Calculations on Fe5Co2Pd2Pt (space group Amm2) with SCAN yield a net magnetic moment μ of 2.0 μB per atom.
With DFT (r2SCAN), we obtain for La2NiO6Ti (space group Fm-3m) a net magnetic moment μ of 0.2 μB per atom.
With DFT (r2SCAN), we obtain for Ca2CoFeO5 (space group Cc) a net magnetic moment μ of 0.0 μB per atom.
With DFT (PBE), we obtain for Co3FeS8 (space group R-3) a net magnetic moment μ of 0.2 μB per atom.
Calculations on LaMnAu2 (space group P4/mmm) with DFT (r2SCAN) yield a net magnetic moment μ of 1.1 μB per atom.
With DFT (PBEsol), we obtain for CCrNTi (space group Pm) a net magnetic moment μ of 0.0 μB per atom.
Calculations on L10 FePt (at 1.5 GPa) with WC yield a net magnetic moment μ of 1.7 μB per atom. In experiments on FePt (P4/mmm) at ambient pressure, the net moment is 1.7 μB/atom.
Calculations on rhombohedral FeLaO3 (-3% biaxial strain in the (0001) plane) with DFT (PBE) yield a net magnetic moment μ of 0.0 μB per atom. In the lab, unstrained FeLaO3 (orthorhombic perovskite, Pnma) shows a saturation moment per atom of 0.0088 μB (single crystal, in a saturating field, weak ferromagnetic moment of canted antiferromagnet).